compound; symmetry; case; measured; method; remark; result
silver cadmium vanadium oxide AgCdVO₄; Pnma; -; -; PBE0; -; "computed width of the largest electronic gap close to EF 4.184 eV; computed highest occupied to lowest unoccupied eigenvalue gap 4.184 eV"
calcium copper fluoride CaCuF₄; I4/mcm; neutral vacancy on the copper sublattice, simulation box of 24 atoms; -; PBE; doubtful: the moment doesn't fit the electron count, so bands are partly filled on this k-mesh; "computed width of the largest electronic gap close to EF 4.439 eV; computed highest occupied to lowest unoccupied eigenvalue gap 0.000 eV"
Al3PAs2; P3m1; Te substituting for P, under +1.2% of biaxial strain in the (0001) plane ({111} on the underlying cubic axes), 1 in 4; -; SCAN; -; "computed width of the largest electronic gap close to EF 1.144 eV; computed highest occupied to lowest unoccupied eigenvalue gap 0.000 eV"
Be1 P2 Si1; R3m; boron substitutional on silicon, with 25% boron; -; r²SCAN; -; "computed width of the largest electronic gap close to EF 0.292 eV; computed highest occupied to lowest unoccupied eigenvalue gap 0.000 eV"
ordered Ta₁.₅Nb₀.₅O₅; Pm; neutral vacancy on the oxygen sublattice (site 8 of 10), simulation box of 28 atoms; -; r²SCAN+rVV10; -; "computed width of the largest electronic gap close to EF 1.798 eV; computed highest occupied to lowest unoccupied eigenvalue gap 0.531 eV"
CuAu-type Ga₀.₅In₀.₅P; -; -; Ga0.5In0.5P (alloy, F-43m): band gap 1.9 eV (298 K, direct, random alloy (disordered Ga/In)); PBEsol; -; "computed width of the largest electronic gap close to EF 0.906 eV; computed highest occupied to lowest unoccupied eigenvalue gap 0.906 eV"
cadmium telluride CdTe; R3m; chlorine substitutional on tellurium, doped with 25% chlorine and biaxially strained by +1% in the (111) plane; undoped CdTe (F-43m): band gap 1.44 eV; PBE; -; "computed width of the largest electronic gap close to EF 0.487 eV; computed highest occupied to lowest unoccupied eigenvalue gap 0.000 eV"
yttrium niobium oxide YNbO₄; P2₁; neutral vacancy on the oxygen sublattice (site 4 of 4), simulation box of 24 atoms; undoped YNbO4 (monoclinic fergusonite, C2/c): band gap 4.56 eV (powder, 300 K, diffuse reflectance); PBEsol; -; "computed width of the largest electronic gap close to EF 2.211 eV; computed highest occupied to lowest unoccupied eigenvalue gap 0.199 eV"
calcium magnesium oxide CaMgO₄; P2₁/c; neutral vacancy on the calcium sublattice, simulation box of 24 atoms; -; PBEsol; -; "computed width of the largest electronic gap close to EF 2.632 eV; computed highest occupied to lowest unoccupied eigenvalue gap 0.000 eV"
chalcopyrite AgGaS₂; I-42d; zinc substitutional on gallium, 1/8 substitution; undoped AgGaS2 (chalcopyrite, I-42d): band gap 2.63 eV (direct); PBE+D3; doubtful: the moment doesn't fit the electron count, so bands are partly filled on this k-mesh; "computed width of the largest electronic gap close to EF 1.060 eV; computed highest occupied to lowest unoccupied eigenvalue gap 0.000 eV"
ordered GeS₀.₅Te₀.₅; Cm; -; -; vdW-DF-cx; -; "computed width of the largest electronic gap close to EF 0.414 eV; computed highest occupied to lowest unoccupied eigenvalue gap 0.414 eV"
Ga3 In1 Se2 Te2; P3m1; -; -; PBE0; -; "computed width of the largest electronic gap close to EF 1.825 eV; computed highest occupied to lowest unoccupied eigenvalue gap 1.825 eV"
Mo1 Se3 Te1 W1; P3m1; -; -; HSE06@PBE; -; "computed width of the largest electronic gap close to EF 1.113 eV; computed highest occupied to lowest unoccupied eigenvalue gap 1.113 eV"
GaTeCl; -; Si substituting for Ga in a sheet, 1 in 12; -; AM05; -; "computed width of the largest electronic gap close to EF 1.603 eV; computed highest occupied to lowest unoccupied eigenvalue gap 0.323 eV"
indium gallium aluminum oxide InGaAl₂O₆; R3; neutral antisite indium on the aluminum sublattice (site 2 of 2), simulation box of 40 atoms; -; LAK; -; "computed width of the largest electronic gap close to EF 4.123 eV; computed highest occupied to lowest unoccupied eigenvalue gap 4.123 eV"
ordered Li₂S₀.₅Se₀.₅; R-3m; bismuth substitutional on sulfur, 1/4 substitution; -; PBEsol0; doubtful: the moment doesn't fit the electron count, so bands are partly filled on this k-mesh; "computed width of the largest electronic gap close to EF 1.294 eV; computed highest occupied to lowest unoccupied eigenvalue gap 0.000 eV; total spin magnetic moment of the cell 0.749 μB; maximum site-projected spin moment 0.283 μB"